DFT results

Within r2SCAN+rVV10, SnTe2 (tin ditelluride) (space group P63mc) (-1.5% strain applied along the [0001] axis) is found to have a calculated energy band gap of 0.00 eV. Within r2SCAN, Ti2Nb4Mo8AlAg (space group C2/m) (+0.8% uniaxial strain along [100]) is found to have a calculated energy band gap of 0.00 eV. Within mBJ, Cd2ZnSSe2 (space group Cmc21) is found to have a calculated energy band gap of 2.38 eV. Ba2WO5 (space group Pnma) (+1.5% equibiaxial strain in (001), other strain components zero) was studied in HSE06, where its calculated energy band gap equals 4.30 eV. Experiment gives unstrained Ba2WO5 (Pnma) a band gap of 3.9 eV (powder, UV-vis diffuse reflectance). α-WSnO4 (+1.5% [001]/[100] shear strain) was studied in HSE06, where its calculated energy band gap equals 2.18 eV. Experimentally, unstrained WSnO4 (α, Pnna) has a band gap of 1.7 eV (approximate). Within HSE06, HgBe4S2Te3 (space group R3m) is found to have a calculated energy band gap of 0.56 eV. Within HISS, Lu2ZnNi2 (space group Immm) (-3% strain applied along the [100] axis) is found to have a calculated energy band gap of 0.00 eV. Within GW (G₀W₀@r2SCAN), In4P3As (space group R3m) is found to have a calculated energy band gap of 0.96 eV. C6N6O3 (space group P21/c) (at 6 GPa) was studied in HSE06+D3(BJ), where its calculated energy band gap equals 4.83 eV. In7AlSb8 (space group Amm2) (ε = -3% along [010], all other strain components zero) was studied in HSE06, where its calculated energy band gap equals 0.57 eV. rhombohedral aluminum carbide (+3.38% [0001]/[11-20] shear strain) was studied in SOGGA, where its calculated energy band gap equals 1.08 eV. Experiment gives unstrained Al4C3 (R-3m) a band gap of 3.0 eV (approximate value). Ag2HgSiS4 (space group Pmn21) (-3% biaxial strain in the (001) plane) was studied in PBE0, where its calculated energy band gap equals 2.42 eV. Within PBE0, AgC6F5 (pentafluorophenylsilver) (space group Cmcm) (+1.12% [001]/[100] shear strain) is found to have a calculated energy band gap of 4.88 eV. Within vdW-DF3-opt1, CI2Se4 (space group Pna21) (external pressure of 4 GPa) is found to have a calculated energy band gap of 1.10 eV. Sr3SiO (space group Pnma) (+1.5% [100]/[010] shear strain) was studied in r2SCAN, where its calculated energy band gap equals 0.59 eV. When Sr3SiO (Pnma) is measured, the optical gap is 0.84 eV (from a Tauc plot for a direct gap, at room temperature, by diffuse reflectance, on a pressed powder). Within r2SCAN, Ag2HfS2Se (space group C2/m) (-2% strain applied along the [010] axis) is found to have a calculated energy band gap of 1.27 eV.